We ran Stillinger-Weber (force field) on beta-HgS (space group F-43m) (+1.2% uniaxial strain along [110]) and found that its atomic volume is 25 Å^3/atom. When unstrained HgS (F-43m) is measured, the volume is 25.05 Å³/atom (diffraction).
We ran PET-MAD-S 1.6 (machine-learned potential) on La$_{2}$Cu$_{2}$O$_{5}$ (space group Pbam) (-1.6% isotropic strain within the (100) plane) and found that its atomic volume is 12 Å^3/atom. Experimentally, unstrained La2Cu2O5 (Pbam) has a volume of 12.52 Å³/atom (296 K, diffraction).
When Ti$_{4}$CoAl$_{3}$ (space group Cm) (-0.5% isotropic strain within the (001) plane) is calculated with HSE, the atomic volume is 15 Å^3/atom.
When Mg$_{6}$SnAl (space group P4/mmm) is calculated with SevenNet-l3i5 (machine-learned potential), the atomic volume is 22 Å^3/atom.
When HfZr$_{2}$GeS$_{8}$ (space group C222) is calculated with WC, the atomic volume is 23 Å^3/atom.
When rock-salt CaO (space group Fm-3m) is calculated with r²SCAN, the atomic volume is 14 Å^3/atom. Measurements on CaO (Fm-3m) find a volume of 13.95 Å³/atom (298 K, diffraction).
When Fe$_{4}$Ni$_{5}$ (space group I4/m) (external pressure of 15 GPa) is calculated with GGA-PBEsol, the atomic volume is 10 Å^3/atom.
We ran PET-MAD-S 1.6 (machine-learned potential) on RaSb$_{2}$O$_{6}$ (space group P$\bar{3}$1m) (-1.5% isotropic strain within the (0001) plane) and found that its atomic volume is 16 Å^3/atom.
When HgTe (space group P4$_{2}$/mnm) is calculated with Stillinger-Weber (force field), the atomic volume is 36 Å^3/atom. In experiments on HgTe (F-43m), the volume is 34.01 Å³/atom (diffraction).
We ran GGA-PBEsol on Cu2ZnGeSTe3 (space group Aem2) and found that its atomic volume is 24 Å^3/atom.
When Fe$_{2}$Co$_{5}$Ni$_{5}$ (space group C2/m) is calculated with GGA-PBEsol, the atomic volume is 11 Å^3/atom.
We ran GGA-PBEsol on InYSe2 (space group Cccm) and found that its atomic volume is 24 Å^3/atom.
When Ga$_{2}$Al$_{4}$N$_{3}$P$_{3}$ (space group Cm) (+2% isotropic strain within the (100) plane) is calculated with GGA-PBEsol, the atomic volume is 15 Å^3/atom.
When Ti$_{4}$MoGeSi$_{2}$ (space group Imm2) (-2.4% isotropic strain within the (001) plane) is calculated with GGA-PBEsol, the atomic volume is 14 Å^3/atom.
We ran GGA-PBEsol on Zr$_{3}$TaNb$_{8}$ (space group R3m) and found that its atomic volume is 19 Å^3/atom.
When ZrRuCoGe (space group F-43m) is calculated with r2SCAN-L, the atomic volume is 15 Å^3/atom.
When Ag$_{8}$In$_{3}$Sb (space group R3m) is calculated with HSE, the atomic volume is 21 Å^3/atom.
We ran GGA-PBEsol on SmCoSn (space group P4/nmm) and found that its atomic volume is 22 Å^3/atom.
When Ba$_{3}$Tl$_{2}$O$_{6}$ (space group I4/mmm) is calculated with LAK, the atomic volume is 19 Å^3/atom.
We ran r²SCAN on CaZrN$_{2}$ (space group P4/nmm) and found that its atomic volume is 16 Å^3/atom.
When Nb$_{6}$MnIn (space group Pm$\bar{3}$) is calculated with r²SCAN, the atomic volume is 17 Å^3/atom.
We ran rVV10 on InGaSeTe (space group R3m) and found that its atomic volume is 31 Å^3/atom.
We ran HSE on HfSn2TiS8 (space group C2/m) and found that its atomic volume is 23 Å^3/atom.
We ran MACE-MPA-0 (machine-learned potential) on TaW6 (space group C2/m) and found that its atomic volume is 16 Å^3/atom.